First-principles data

Q: What does SCAN give for TiAl2MgO6 [P4/mmm, no. 123]?
A: The cell volume per atom is 9.2 Å³ per atom.

Task: estimate the PBE+D3(BJ) result for SnGeSi2O8 [C2, no. 5] (+1.6% uniaxial deformation along [100]).
Answer: cell volume per atom 13.9 Å³ per atom

Q: What does PBEsol give for Ga3AlCdMgSe8 [R3m, no. 160]?
A: The cell volume per atom is 22.9 Å³ per atom.

Task: estimate the PET-OMAD-S (machine-learned potential) result for W2ZnMgO8 [P2, no. 3] (-1% uniaxial deformation along [001]).
Answer: cell volume per atom 10.9 Å³ per atom

Task: estimate the PET-OMAD-S (machine-learned potential) result for rock-salt LaSb [Fm-3m].
Answer: cell volume per atom 34.1 Å³ per atom
Experimentally, LaSb (Fm-3m) has a volume of 34.35 Å³/atom (diffraction).

Task: estimate the PET-OMAD-S (machine-learned potential) result for rutile RuO2 ((001) in-plane biaxial strain of +1%).
Answer: cell volume per atom 10.4 Å³ per atom
In the lab, unstrained RuO2 (P42/mnm) shows a volume of 10.46 Å³/atom (diffraction).

Q: What does SevenNet-l3i5 (machine-learned potential) give for SrCl2 [Pnnm, no. 58] (remark: doubtful)?
A: The cell volume per atom is 34.3 Å³ per atom.
As measured, SrCl2 (Fm-3m) has a volume of 28.23 Å³/atom (diffraction).

Task: estimate the r2SCAN+rVV10 result for h-BN (+3% uniaxial deformation along [0001]).
Answer: cell volume per atom 9.1 Å³ per atom
As measured, unstrained BN (P63/mmc) has a volume of 9.04 Å³/atom (diffraction).

Task: estimate the rev-vdW-DF2 result for hcp Pd [P63/mmc, no. 194] ((10-10) in-plane biaxial strain of +1%).
Answer: cell volume per atom 15.4 Å³ per atom
In experiments on unstrained Pd (Fm-3m), the volume is 14.75 Å³/atom (diffraction).

Task: estimate the PBEsol result for Cs2CuAsBr6 [P4/mmm] (at 6 GPa).
Answer: cell volume per atom 25.9 Å³ per atom

Q: What does PBEsol give for Ni3PdGe4 [Pm, no. 6] (-2% uniaxial deformation along [100])?
A: The cell volume per atom is 13.8 Å³ per atom.

Q: What does rigid-ion Morse (force field) give for α-PbO2-type SnO2 [Pbcn, no. 60]?
A: The cell volume per atom is 11.8 Å³ per atom.
Experiment gives SnO2 (P42/mnm) a volume of 11.92 Å³/atom (diffraction).

Task: estimate the PBEsol result for rutile-type SiO2.
Answer: cell volume per atom 7.9 Å³ per atom
In experiments on it, the volume is 7.77 Å³/atom (diffraction).

Task: estimate the r2SCAN+D4 result for CaCl2-type CaBr2 [Pnnm, no. 58].
Answer: cell volume per atom 32.4 Å³ per atom
As measured, it has a volume of 32.74 Å³/atom (diffraction).

Q: What does PET-OMat-S+D3(BJ) (machine-learned potential) give for Al2NP [R3m, no. 160] ((0001) in-plane biaxial strain of +2%)?
A: The cell volume per atom is 15.2 Å³ per atom.

Q: What does PBEsol give for FeMoB2 [Pmc21, no. 26] ((100) in-plane biaxial strain of +1%)?
A: The cell volume per atom is 9.2 Å³ per atom.

Q: What does r²SCAN give for hexagonal CdSe?
A: The cell volume per atom is 28.9 Å³ per atom.
Measurements on it find a volume of 28.05 Å³/atom (diffraction).

Q: What does PBE give for Ni3Cu3P4Cl4 [Imm2, no. 44]?
A: The cell volume per atom is 17.3 Å³ per atom.

Q: What does MACE-MPA-0 (machine-learned potential) give for GaAlN2 [R-3m, no. 166]?
A: The cell volume per atom is 9.1 Å³ per atom.

Task: estimate the revTPSS result for NiMn [R-3m, no. 166] (remark: doubtful).
Answer: cell volume per atom 10.3 Å³ per atom
Experiment gives NiMn (P4/mmm) a volume of 11.89 Å³/atom (diffraction).

Q: What does SevenNet-0 (machine-learned potential) give for Ti4WC5 [R-3m] (-1% uniaxial strain along [0001])?
A: The cell volume per atom is 10.2 Å³ per atom.

Q: What does MACE-MPA-0 (machine-learned potential) give for Ti2CaSrO6 [P4mm, no. 99] ((001) in-plane biaxial strain of +1.2%)?
A: The cell volume per atom is 12.3 Å³ per atom.

Q: What does MACE-MPA-0 (machine-learned potential) give for Na2TaNbO6 [Amm2] (+2.4% uniaxial strain along [010])?
A: The cell volume per atom is 13.0 Å³ per atom.

Q: What does optB88-vdW give for Ge2Sn5C5 [P3m1, no. 156] (at 1 GPa)?
A: The cell volume per atom is 18.4 Å³ per atom.

Task: estimate the PBE+U result for Cs2Mn3O4 [C2/c].
Answer: cell volume per atom 18.8 Å³ per atom

Q: What does PBE+D3(BJ) give for W2Ta2S5Se3 [Cm, no. 8] ((100) in-plane biaxial strain of +3%)?
A: The cell volume per atom is 20.1 Å³ per atom.

Task: estimate the PBEsol result for PtIrSi2 [Pmm2, no. 25].
Answer: cell volume per atom 14.0 Å³ per atom

Task: estimate the r²SCAN result for Sc2LuLaO6 [P-3m1, no. 164].
Answer: cell volume per atom 14.1 Å³ per atom

Task: estimate the r²SCAN result for Nb3Zr4N7 [C2/m, no. 12].
Answer: cell volume per atom 11.6 Å³ per atom

Task: estimate the MACE-MPA-0 (machine-learned potential) result for SnSiO4 [F222, no. 22].
Answer: cell volume per atom 17.7 Å³ per atom

Task: estimate the PBEsol result for ZrVCoSi2 [I-4m2].
Answer: cell volume per atom 14.3 Å³ per atom

Q: What does PBE give for Zn2Cd3CuO6 [P3m1, no. 156]?
A: The cell volume per atom is 14.5 Å³ per atom.